{"compound": "LiAuS2(100)", "space_group": "C2/m", "system": "t_film = 6.7 Å", "method": "PBEsol", "surface energy [J/m2]": 0.23}
{"compound": "wurtzite cadmium(II) sulfide", "system": "substitutional Sn on the Cd site, 1 of 24 replaced", "method": "HSE06", "theoretical widest gap near the Fermi level [eV]": 1.235, "theoretical gap between filled and empty levels [eV]": 1.235, "experiment": "undoped CdS (P63mc): band gap 2.4 eV (295 K)"}
{"compound": "CoNi3Cu3", "space_group": "R3m", "system": "(11-20) surface, 3.7 Å film", "method": "PBEsol", "surface energy [J/m2]": 2.40}
{"compound": "boron nitride", "space_group": "Fmm2", "method": "GFN1-xTB (tight binding)", "volume [Å³/atom]": 9.3, "experiment": "BN (F-43m): volume 5.91 Å³/atom (diffraction)"}
{"compound": "Y2BiTe", "space_group": "R-3m", "method": "PBEsol", "elastic constant C13 [GPa]": 50.79, "elastic constant C33 [GPa]": 87.74, "elastic constant C44 [GPa]": 54.00, "Poisson's ratio (Hill average)": 0.277, "longitudinal speed of sound in a polycrystal [km/s]": 3.842, "transverse speed of sound in a polycrystal [km/s]": 2.135}
{"compound": "Al3BN2P2", "space_group": "P3m1", "system": "neutral N monovacancy (next to 1 B), calculated in a cell of 32 atoms", "method": "HSE06", "density of states within about 0.4 eV of the Fermi level [states/eV per atom]": 0.112}
{"compound": "BaCu2P2(101)", "space_group": "I4/mmm", "system": "t_film = 11.3 Å", "method": "r²SCAN+SOC", "density of states within about 0.2 eV of the Fermi level [states/eV per atom]": 0.535}
{"compound": "Heusler ZrNi2Ga", "space_group": "Fm-3m", "method": "r2SCAN", "lattice constant a [Å]": 6.063, "density [g/cm³]": 8.294, "mean distance to the nearest neighbour [Å]": 2.625, "mean distance from Zr to its 8 nearest neighbours [Å]": 2.625, "experiment": "a = 6.098 Å (cubic L2_1 Heusler, powder X-ray diffraction)"}
{"compound": "ordered Ba0.5Sr0.25Ca0.25Te", "space_group": "P2/m", "method": "TPSS", "formation energy [eV/atom]": -1.84}
{"compound": "Ca4Ag2ZnGa", "space_group": "R-3m", "method": "MACE-MPA-0 (machine-learned potential)", "shear modulus (Hill average) [GPa]": 18.78, "Young's modulus (Hill average) [GPa]": 47.27, "elastic constant C11 [GPa]": 61.51, "elastic constant C12 [GPa]": 20.51, "elastic constant C13 [GPa]": 16.22, "elastic constant C33 [GPa]": 64.42}
{"compound": "Al2Ti2GeO9", "space_group": "C2/m", "system": "neutral Li interstitial defect, 56 atoms per supercell, pure elements as reference", "method": "MACE-MPA-0 (machine-learned potential)", "formation energy [eV]": -2.47}
{"compound": "Ti3VO8", "space_group": "C222", "method": "HSE06", "remark": "doubtful: it includes the strain energy of another functional's geometry", "formation energy [eV/atom]": -3.08}
{"compound": "Ta2NbVO10", "space_group": "Amm2", "system": "neutral native vanadium interstitial, calculated in a cell of 28 atoms", "method": "OFR2", "net spin moment of the cell [μB]": 5, "largest spin moment on one atom [μB]": 1.842}
{"compound": "Y4ScAu5(110)", "space_group": "P4/mmm", "system": "t_film = 9.9 Å", "method": "vdW-DF3-opt2", "work function [eV]": 3.67}
{"compound": "YbAu3", "space_group": "Pmmn", "system": "(001) surface, 10.4 Å film", "method": "MS-PBEl", "remark": "doubtful: it includes the strain energy of another functional's geometry", "surface energy [J/m2]": 0.85}
{"compound": "NaO2Cl", "space_group": "C2/c", "system": "substitutional Se on the Cl site, 1 of 6 replaced", "method": "r2SCAN", "substitution energy [eV]": -1.78}
{"compound": "Cr23C6-type Fe23B6", "system": "substitutional C on the B site, 1 of 6 replaced", "method": "PBEsol", "substitution energy [eV]": 0.80}
{"compound": "HfSn3S5Se3", "space_group": "Pm", "method": "PET-MAD-S 1.6+D3(BJ) (machine-learned potential)", "formation energy [eV/atom]": -0.82}
{"compound": "ZrPdSn", "space_group": "P6_3/mmc", "system": "neutral Pd monovacancy, calculated in a cell of 36 atoms", "method": "PBEsol", "density of states within about 0.4 eV of the Fermi level [states/eV per atom]": 0.618}
{"compound": "CoGa2Al6", "space_group": "P31m", "system": "neutral Ga monovacancy, calculated in a cell of 54 atoms", "method": "HSE06", "density of states within about 0.4 eV of the Fermi level [states/eV per atom]": 0.274}
{"compound": "Nb4AlB", "space_group": "P4/mcc", "system": "neutral antisite B on the Al sublattice, 24 atoms per supercell, pure elements as reference", "method": "r2SCAN", "formation energy [eV]": 0.48}
{"compound": "Sr3PdCu", "space_group": "P21/m", "method": "r2SCAN", "volume [Å³/atom]": 33.4}
{"compound": "YAgS2", "space_group": "P-42_1m", "system": "neutral S monovacancy, 32 atoms per supercell, pure elements as reference", "method": "MACE-MPA-0+D3(BJ) (machine-learned potential)", "formation energy [eV]": 3.32}
{"compound": "CaMg2Y3", "space_group": "P4/mmm", "system": "(110) surface, 5.3 Å film", "method": "HSE06", "work function [eV]": 3.21}